[PBE] Ru3Cr3SiP2 [#189]: density = 7.58 g/cm³, cohesive energy = 5.33 eV/atom, states at Fermi level = 0.57 per eV per atom
[PBE] lanthanum manganese germanide LaMn2Ge2 [#139]: formation energy = -0.46 eV/atom
[r2SCAN] lithium manganese nitride Li2MnN2 [#164]: volume = 8.2 Å³/atom
[r2SCAN] CoCuYSrO5 [#99]: calculated least direct gap = 0.72 eV
[r2SCAN] RbPaF6 [P-31c]: calculated band gap = 5.01 eV
[r2SCAN] potassium bismuth bromide K3BiBr6 [#146]: electronic permittivity by r2SCAN = 3.02
[r2SCAN+rVV10] cadmium vanadium oxide CdV2O6 [#64]: volume = 13.6 Å³/atom; vs lab value: CdV2O6 (C2/m): volume 12.01 Å³/atom (diffraction)
[r2SCAN+rVV10] Ca3NF3 [#221]: net magnetic moment = 0.00 μB/atom
[r2SCAN+rVV10] PtRb2I2Cl4 [#139]: formation energy = -1.32 eV/atom
[HSE06] sodium platinum hydride Na3PtH5 [#44]: calculated band gap = 1.47 eV
[HSE06, changed by as much as spin-orbit coupling changes PBE's] Au3IrI6 [P312], gap: HSE06, wavelength: 589, thickness: 500: calculated band gap with spin-orbit coupling = 2.10 eV
[r2SCAN+U] lithium manganese chromium oxide LiMn3Cr2O8 [#1] (remark: the magnetic order is undecided): net magnetic moment = 0.57 μB/atom
[HSE06] HgBeF4 [Fddd]: calculated least direct gap = 5.22 eV
[r2SCAN+D4] (C4H4N2)(C2N2S)2 [#2]: net magnetic moment = 0.00 μB/atom
[r2SCAN] calcium magnesium phosphide Ca2MgP2 [#36]: net magnetic moment = 0.00 μB/atom
[r2SCAN] NaPaF6 [Fm-3m]: net magnetic moment = 0.00 μB/atom
[HSE06] CePoO4 [P4/mmm]: calculated least direct gap = 2.46 eV
[r2SCAN] strontium rhenium oxide SrReO3 [#62]: volume = 12.4 Å³/atom
[r2SCAN] Lu2AuO2F3 [R-3m]: net magnetic moment = 0.00 μB/atom
[r2SCAN+rVV10] cesium niobium selenide Cs3Nb4Se12 [#8]: volume = 31.1 Å³/atom
[r2SCAN] nickel copper phosphide Ni5CuP [#123]: density = 8.32 g/cm³, energy above competing phases = 61 meV/atom, cohesive energy = 4.55 eV/atom, states at Fermi level = 0.88 per eV per atom
[r2SCAN+rVV10] cobalt molybdenum chloride CoMoCl5 [#2]: density = 3.49 g/cm³, energy above competing phases = 36 meV/atom, cohesive energy = 3.65 eV/atom
[PBE] gadolinium gold aluminum silicide Gd2AuAl6Si4 [#166]: volume = 20.0 Å³/atom; vs lab value: volume 19.58 Å³/atom (293 K, diffraction)
[r2SCAN] NaSi2BO6 [#5]: electronic permittivity by r2SCAN = 2.36